First-principles data

Calculations on chalcopyrite AgAlS2 (space group I-42d) with DFT (PBE) yield a volume of 21.7 Å³ per atom. As measured, AgAlS2 (I-42d) has a volume of 20.80 Å³/atom (diffraction).
With hybrid DFT (HSE06), we obtain for the copper magnesium scandium sulfide CuMgScS3 (space group R3m) a theoretical band gap of 1.01 eV.
Calculations on the manganese cobalt silicide MnCoSi (space group P-62m) with DFT (r2SCAN) yield a net moment of 1.41 μB per atom.
With hybrid DFT (HSE06), we obtain for the beryllium tungsten oxide BeWO4 (space group F-43m) a net moment of 0.00 μB per atom.
Calculations on TlBa2SbO6 (space group Fm-3m) with DFT (PBE) yield a net moment of 0.00 μB per atom.
With DFT (r2SCAN), we obtain for TiOI (space group Pmmn) an energy of formation of -2.12 eV per atom.
With DFT (r2SCAN), we obtain for α-Al2O3 (space group R-3c) a shear modulus of 164.9 GPa and a Young's modulus of 407 GPa. As measured, it has a shear modulus of 160 GPa (typical, >99% Al2O3 sintered ceramic) and a Young's modulus of 390 GPa (α, ceramic).
Calculations on the V-Ni-Be compound VNi4Be (space group P4/nmm) with DFT (r2SCAN) yield a density of 8.04 g/cm³, an energy above competing phases of 12 meV/atom, a cohesive energy of 4.80 eV/atom and a states at Fermi level of 0.49 per eV per atom.
Calculations on KBF4 (space group I-4) with DFT (PBE) yield a volume of 15.5 Å³ per atom. In experiments on KBF4 (Pnma), the volume is 13.90 Å³/atom (diffraction).
Calculations on Cr2SiO7 (space group P1) with r2SCAN+U yield a theoretical least direct gap of 1.16 eV.
With DFT (r2SCAN), we obtain for the potassium lithium telluride K2Li4Te3 (space group I4/mmm) a bulk modulus of 23 GPa.
Calculations on KPrPdO3 (space group C2/m) (U: 5, valence: 3) with r2SCAN+U, with Pr³⁺ and U = 5 eV yield a position of the highest filled 4f level by r2SCAN+U of -2.2 eV and a position of the lowest empty 4f level by r2SCAN+U of 3.7 eV.
Calculations on the cesium lithium cadmium sulfide CsLiCdS2 (space group I-4m2) with DFT (r2SCAN) yield a net moment of 0.00 μB per atom.
Calculations on the manganese palladium oxide MnPdO2 (space group C2/m) with DFT (r2SCAN) yield a volume of 11.4 Å³ per atom.
Calculations on the lithium iron oxide Li7Fe4O12 (space group P1) with r2SCAN+U yield a largest atomic moment of 3.27 μB, a magnetisation of 0.00 T and a lead of parallel spins over the best other order of -39 meV per magnetic atom.
With DFT (r2SCAN), we obtain for KAlSiO4 (space group P63) a volume of 14.4 Å³ per atom. As measured, KAlSiO4 (P31c) has a volume of 14.32 Å³/atom (diffraction).
Calculations on the rubidium vanadium molybdenum chloride RbVMoCl6 (space group P3m1) with r2SCAN+U yield a density of 2.65 g/cm³.
Calculations on NaAlTe2 (space group I-42d) with hybrid DFT (HSE06) yield a net moment of 0.00 μB per atom.
With DFT (PBE), we obtain for the La-Ir compound LaIr3 (space group R-3m) (spin polarisation off) a volume of 18.8 Å³ per atom.
With r2SCAN+rVV10, we obtain for Tl2PdSe2 (space group Cmc21) a net moment of 0.00 μB per atom.
Calculations on the Fe-Co-Ga compound Fe4Co5Ga (space group R-3m) with DFT (r2SCAN) yield a net moment of 2.00 μB per atom.
Calculations on the lanthanum tin germanide LaSnGe (space group Cmcm) with DFT (r2SCAN) yield a density of 6.64 g/cm³, an energy above competing phases of 20 meV/atom, a cohesive energy of 4.43 eV/atom and a states at Fermi level of 0.46 per eV per atom.
With DFT (PBEsol), we obtain for the titanium vanadium arsenide TiVAs2 (space group P-3m1) a net moment of 0.00 μB per atom.
Calculations on the magnesium cadmium iodide MgCdI4 (space group Cm) (gap: HSE06, wavelength: 589, thickness: 500) with r2SCAN+rVV10 with independent particles and HSE06's gap yield an electronic permittivity by independent particles of 3.92.